DFT results

compound & symmetry & case & theory & remark & result & experiment \\
\hline
C2N4O4S3 & C2/c & - & HSE06+D3 & - & lattice constant a 14.39 Å; unit cell dimension b 8.450 Å; unit-cell parameter c 8.614 Å; theoretical density 1.950 g/cm3; average nearest-neighbor distance 1.370 Å; β (conventional cell) 128.6 degrees & b = 8.436 Å (single crystal, 293 K, single-crystal X-ray diffraction, on the paper's own axes) \\
Co4Ga3Al & R-3m & at 6 GPa & r2SCAN meta-GGA & - & lattice constant a 3.977 Å; unit-cell parameter c 19.48 Å; theoretical density 8.809 g/cm3; average nearest-neighbor distance 2.425 Å; smallest first-neighbour distance of cobalt 2.416 Å; first-shell Co bond distance (max.) 2.457 Å & - \\
Hf2VS6 & R-3 & at 2 GPa & r2SCAN+D3(BJ) & - & lattice constant a 6.040 Å; unit-cell parameter c 16.72 Å; theoretical density 5.659 g/cm3; average nearest-neighbor distance 2.422 Å & - \\
Sr2Au6In & Fm-3m & at 1.5 GPa & r2SCAN meta-GGA & - & lattice constant a 9.452 Å; theoretical density 11.58 g/cm3; average nearest-neighbor distance 2.844 Å; smallest first-neighbour distance of gold 2.697 Å; first-shell Au bond distance (max.) 2.870 Å; volumetric change -1.971 % & - \\
SmAg2Ge2 & I4/mmm & - & DFT (PBEsol) & - & lattice constant a 4.284 Å; unit-cell parameter c 10.81 Å; theoretical density 8.564 g/cm3; average nearest-neighbor distance 2.663 Å & a = 4.231, c = 11.055 Å (single crystal, 295 K, single-crystal X-ray diffraction) \\
Ti4Mn3Fe & I4/mmm & -0.8% uniaxial strain along [001] & r2SCAN meta-GGA & - & lattice constant a 4.192 Å; unit-cell parameter c 23.45 Å; theoretical density 6.644 g/cm3; average nearest-neighbor distance 2.553 Å; smallest first-neighbour distance of titanium 2.550 Å; first-shell Ti bond distance (max.) 2.568 Å & - \\
MgRuCo2C & P4/mmm & - & DFT (PBEsol) & - & lattice constant a 3.775 Å; unit-cell parameter c 3.973 Å; theoretical density 7.486 g/cm3; average nearest-neighbor distance 2.064 Å; smallest first-neighbour distance of ruthenium 1.987 Å; first-shell Ru bond distance (max.) 1.987 Å & - \\
BaSrNi6 & R-3m & at 4 GPa & r2SCAN meta-GGA & - & lattice constant a 4.012 Å; unit-cell parameter c 30.49 Å; theoretical density 6.764 g/cm3; average nearest-neighbor distance 2.451 Å; smallest first-neighbour distance of strontium 2.771 Å; first-shell Sr bond distance (max.) 2.771 Å & - \\
CoAg & R-3m & +0.8% biaxial strain in the (0001) plane & DFT (PBEsol) & - & lattice constant a 2.692 Å; unit-cell parameter c 13.24 Å; theoretical density 10.00 g/cm3; average nearest-neighbor distance 2.692 Å; smallest first-neighbour distance of cobalt 2.692 Å; first-shell Co bond distance (max.) 2.699 Å & - \\
Mg4Pt2Ag & R-3m & -0.8% biaxial strain in the (0001) plane & r2SCAN meta-GGA & - & lattice constant a 4.475 Å; unit-cell parameter c 21.52 Å; theoretical density 7.945 g/cm3; average nearest-neighbor distance 2.677 Å; smallest first-neighbour distance of magnesium 2.647 Å; first-shell Mg bond distance (max.) 3.412 Å & - \\
C11H17NO3 & P1 & - & rVV10 & - & lattice constant a 5.735 Å; unit cell dimension b 6.416 Å; unit-cell parameter c 8.333 Å; theoretical density 1.322 g/cm3; average nearest-neighbor distance 1.164 Å; smallest first-neighbour distance of hydrogen 1.080 Å & - \\
K2MgCoH6 & P-3m1 & at 10 GPa & r2SCAN meta-GGA & - & lattice constant a 5.186 Å; unit-cell parameter c 4.564 Å; theoretical density 2.616 g/cm3; average nearest-neighbor distance 1.830 Å; smallest first-neighbour distance of potassium 2.578 Å; first-shell K bond distance (max.) 2.604 Å & - \\
Cr2B & I4/mcm & - & r2SCAN meta-GGA & - & lattice constant a 5.106 Å; unit-cell parameter c 4.237 Å; theoretical density 6.902 g/cm3; average nearest-neighbor distance 2.160 Å; smallest first-neighbour distance of boron 2.119 Å; first-shell B bond distance (max.) 2.180 Å & a = 5.18, c = 4.32 Å (CuAl2 type), density = 6.53 g/cm³ (tetragonal) \\
Sc5InN6 & P2/m & - & r2SCAN meta-GGA & - & lattice constant a 5.557 Å; unit cell dimension b 3.213 Å; unit-cell parameter c 7.848 Å; theoretical density 5.021 g/cm3; average nearest-neighbor distance 2.246 Å; β (conventional cell) 90.25 degrees & - \\
ZrMn6AlIn3Sn2 & P-6m2 & no spin & DFT (PBEsol) & - & lattice constant a 5.165 Å; unit-cell parameter c 8.756 Å; theoretical density 8.452 g/cm3; average nearest-neighbor distance 2.560 Å & - \\
CuCd2GaS4 & I-42m & -1% uniaxial strain along [001] & HSE06 hybrid DFT & - & lattice constant a 5.627 Å; unit-cell parameter c 11.15 Å; theoretical density 4.574 g/cm3; average nearest-neighbor distance 2.366 Å; smallest first-neighbour distance of sulfur 2.298 Å; first-shell S bond distance (max.) 2.530 Å & - \\
InAl3PAs3 & Pmm2 & - & r2SCAN meta-GGA & - & lattice constant a 4.048 Å; unit cell dimension b 4.048 Å; unit-cell parameter c 11.47 Å; theoretical density 3.990 g/cm3; average nearest-neighbor distance 2.456 Å & - \\
Sc6RuTe2 & P-62m & -2.25% uniaxial strain along [1-100] & r2SCAN meta-GGA & - & lattice constant a 7.649 Å; unit-cell parameter c 3.861 Å; theoretical density 5.209 g/cm3; average nearest-neighbor distance 2.815 Å; smallest first-neighbour distance of scandium 2.575 Å; first-shell Sc bond distance (max.) 3.508 Å & unstrained Sc6RuTe2 (P-62m): a = 7.689, c = 3.835 Å (polycrystal, 1.5 K, neutron diffraction) \\
C6H10Br2HgN2S4 & P-1 & - & HSE06+D3 & - & lattice constant a 7.698 Å; unit cell dimension b 8.995 Å; unit-cell parameter c 11.09 Å; theoretical density 2.757 g/cm3; average nearest-neighbor distance 1.351 Å; smallest first-neighbour distance of hydrogen 1.022 Å & a = 7.623, b = 8.951, c = 10.914 Å (293 K, X-ray diffraction, on the paper's own axes) \\
MgCd2Te3 & Cc & +0.5% uniaxial strain along [010] & HSE06 hybrid DFT & - & lattice constant a 7.975 Å; unit cell dimension b 13.91 Å; unit-cell parameter c 7.981 Å; theoretical density 5.023 g/cm3; average nearest-neighbor distance 2.811 Å; smallest first-neighbour distance of cadmium 2.841 Å & - \\
O2BrF & Cc & at 1 GPa & HSE06+D3 & - & lattice constant a 8.944 Å; unit cell dimension b 5.120 Å; unit-cell parameter c 6.333 Å; theoretical density 3.400 g/cm3; average nearest-neighbor distance 1.649 Å; smallest first-neighbour distance of bromine 1.590 Å & - \\
LaTiNbO6 & P-31c & - & HSE06 hybrid DFT & - & lattice constant a 5.197 Å; unit-cell parameter c 10.33 Å; theoretical density 5.166 g/cm3; average nearest-neighbor distance 2.010 Å & - \\
LaPdCuZn & R3m & -1% biaxial strain in the (0001) plane & r2SCAN meta-GGA & - & lattice constant a 4.315 Å; unit-cell parameter c 14.78 Å; theoretical density 7.821 g/cm3; average nearest-neighbor distance 2.658 Å; smallest first-neighbour distance of palladium 2.570 Å; first-shell Pd bond distance (max.) 3.122 Å & - \\
CuCd2ScTe4 & Fmm2 & - & HSE06 hybrid DFT & - & lattice constant a 9.092 Å; unit cell dimension b 9.094 Å; unit-cell parameter c 12.77 Å; theoretical density 5.309 g/cm3; average nearest-neighbor distance 2.706 Å & - \\
MoAs2 & C2/m & -1% biaxial strain in the (010) plane & r2SCAN meta-GGA & - & lattice constant a 8.981 Å; unit cell dimension b 3.351 Å; unit-cell parameter c 7.667 Å; theoretical density 8.117 g/cm3; average nearest-neighbor distance 2.533 Å; smallest first-neighbour distance of molybdenum 2.570 Å & MoAs2 (C2/m): a = 9.07, b = 3.3, c = 7.73 Å (powder, X-ray diffraction, on the paper's own axes) \\
C6H14F2N2O10Sn2 & P-1 & - & r2SCAN+rVV10 & - & lattice constant a 5.919 Å; unit cell dimension b 7.511 Å; unit-cell parameter c 8.039 Å; theoretical density 2.711 g/cm3; average nearest-neighbor distance 1.201 Å; smallest first-neighbour distance of oxygen 0.967 Å & a = 6.045, b = 7.704, c = 8.025 Å (crystal structure determination, on the paper's own axes) \\
Mn3Pt2Fe3 & R-3m & - & DFT (PBEsol) & not the ground state & lattice constant a 4.133 Å; unit-cell parameter c 20.48 Å; theoretical density 11.88 g/cm3; average nearest-neighbor distance 2.529 Å; smallest first-neighbour distance of iron 2.529 Å; first-shell Fe bond distance (max.) 2.585 Å & - \\
HfNb2P & Cmcm & +1.5% biaxial strain in the (001) plane & r2SCAN meta-GGA & - & lattice constant a 3.557 Å; unit cell dimension b 10.04 Å; unit-cell parameter c 7.921 Å; theoretical density 9.281 g/cm3; average nearest-neighbor distance 2.607 Å; smallest first-neighbour distance of niobium 2.551 Å & - \\
Hf2ZrO & Cc & -0.5% biaxial strain in the (001) plane & r2SCAN meta-GGA & - & lattice constant a 9.636 Å; unit cell dimension b 5.583 Å; unit-cell parameter c 6.075 Å; theoretical density 11.13 g/cm3; average nearest-neighbor distance 2.243 Å; smallest first-neighbour distance of oxygen 2.231 Å & - \\
Hf3Te2 & I4/mmm & - & r2SCAN+D3(BJ) & - & lattice constant a 3.678 Å; unit-cell parameter c 18.19 Å; theoretical density 10.67 g/cm3; average nearest-neighbor distance 2.933 Å; smallest first-neighbour distance of tellurium 2.911 Å; first-shell Te bond distance (max.) 3.024 Å & a = 3.684, c = 17.901 Å (cell quoted from ICSD entry 75936) \\
Ni9AuSn2 & P4/mmm & - & r2SCAN meta-GGA & - & lattice constant a 3.686 Å; unit-cell parameter c 11.05 Å; theoretical density 10.65 g/cm3; average nearest-neighbor distance 2.598 Å & - \\
CsInBr3 & R-3 & - & DFT (PBEsol) & - & lattice constant a 8.102 Å; unit-cell parameter c 19.30 Å; theoretical density 4.427 g/cm3; average nearest-neighbor distance 2.937 Å & - \\